r²SCAN predicts that Mg5HgIn3Al (P4mm) has a formation energy of -0.11 eV per atom.

r²SCAN gives AgAl (No. 198) a width of the hyperbolic range of photon energy of 0.00 eV, a chroma C* of 1, a lightness L* of 91, a redness a* of -1, a yellowness b* of 0.00 and a least plasma energy over polarisations of 4.38 eV.

r2SCAN+rVV10 predicts that AlHf6Pb2 (No. 189) has a formation energy of -0.24 eV per atom.

r2SCAN+rVV10 predicts that ITeZr (No. 2) has a formation energy of -1.04 eV per atom.

r2SCAN+rVV10 gives CuHfSi2 (No. 129) a density of 8.28 g/cm³, an energy above competing phases of 7 meV/atom, a cohesive energy of 5.61 eV/atom and a states at Fermi level of 0.34 per eV per atom.

r²SCAN gives Li2MgH4 (I4/mmm) a change of the mean refractive index with pressure of 5.87 10⁻³ per GPa, a largest stress-optic coefficient of 19.81 per TPa, a largest acousto-optic figure of merit for longitudinal sound of 2.55 10⁻¹⁵ s³/kg and a largest Brillouin figure n⁷p²/ρv of 276.4 10⁻⁹ m² s/kg.

r²SCAN gives SnGeI4 (P2/m) a hole mass in the heaviest direction of 2.16 mₑ, a holes' distance to the next band at their edge of 0.92 eV, an electrons' least distance to the next band, among the states near their edge of 0.40 eV, a holes' least distance to the next band, among the states near their edge of 0.41 eV, a distance from the electrons' edge to the other spin's of 0.00 eV and a distance from the holes' edge to the other spin's of 0.00 eV.

r²SCAN gives Ga2(HPO3)3·4H2O (No. 4) a net magnetic moment of 0.00 μB per atom.

GGA-PBE gives BaCaPb (No. 194) a formation energy of -0.53 eV per atom.

r2SCAN, from the optical spectrum predicts that YCuGe2 (Cmcm) (wavelength: 633, thickness: 10) has a plasma energy of the free electrons of 3.85 eV.

r2SCAN+D4 gives AsHg2I (No. 51) a mean electron effective mass of 0.09 electron masses.

r²SCAN gives CaMg4Sb2Te2 (R-3m) a hole mass in the heaviest direction of 2.56 mₑ, a holes' distance to the next band at their edge of 0.00 eV, an electrons' least distance to the next band, among the states near their edge of 0.11 eV, a holes' least distance to the next band, among the states near their edge of 0.00 eV and a complexity factor of the electrons in r2SCAN of 7.7.

GW (G0W0@r2SCAN) gives AgBaLuSe3 (No. 63) a calculated band gap of 2.47 eV.

r²SCAN predicts that B2OsRu (No. 164) has a formation energy of -0.26 eV per atom.

a learned potential, harmonic, on a structure that the potential relaxed and DFT didn't predicts that Br6KV (No. 15) (element: K) has a lowest optical phonon at Γ (negative if imaginary) by a learned potential of -71 cm⁻¹, a highest phonon at Γ without the LO shift by a learned potential of 267 cm⁻¹, a lowest phonon among the waves that double the cell (negative if imaginary) by a learned potential of -61 cm⁻¹, a most imaginary phonon (negative, or 0 if there is none) by a learned potential of -71 cm⁻¹ and a top of the phonon spectrum by a learned potential of 272 cm⁻¹.

HSE06 predicts that BiTaO4 (bismuth tantalate) (No. 2) has a volume of 13.7 Å³ per atom. Experimentally, BiTaO4 (Pnna) has a volume of 13.72 Å³/atom (diffraction).